Simulation summary

## corundum-type V2O3 (#167)
r2SCAN+U results
remark: in the listed cell's axes, as a mean over any domains of the calculated C2/c structure
elastic tensor component C11: 341 GPa
elastic tensor component C12: 146 GPa
elastic tensor component C13: 162 GPa
elastic tensor component C33: 338 GPa
elastic tensor component C44: 108 GPa
elastic tensor component C66: 97.2 GPa
lab value: C11 = 265 GPa (high-temperature metallic phase, 298 K), C12 = 71 GPa (trigonal, single crystal, 293 K, ultrasonic), C13 = 148 GPa (trigonal, single crystal, 293 K, ultrasonic), C33 = 336 GPa (high-temperature metallic phase, 273 K), C44 = 80 GPa (trigonal, single crystal, 293 K, ultrasonic)

## monazite LaPO4
r2SCAN+rVV10 results
formation enthalpy: -3.35 eV/atom
lab value: formation enthalpy = -1994 kJ/mol, or -3.445 eV/atom (powder, 298 K, oxide melt solution calorimetry)

## wurtzite MgTe
B3LYP results
calculated Eg (direct): 3.58 eV
lab value: band gap = 3.49 eV (β, wurtzite, direct)

## perovskite KZnF3 (#221)
r2SCANh results
effective isotropic shear modulus μ: 41.0 GPa
polycrystalline elastic modulus E: 106 GPa
ν_iso: 0.295
elastic tensor component C11: 148 GPa
elastic tensor component C12: 55.3 GPa
elastic tensor component C13: 55.3 GPa
lab value: shear modulus = 39.2 GPa (perovskite, 295 K, Hill average of measured single-crystal constants, ultrasonic pulse), Poisson's ratio = 0.289 (cubic perovskite, 295 K, Hill average of measured single-crystal elastic constants, ultrasonic pulse), C11 = 134.5 GPa, C12 = 52.7 GPa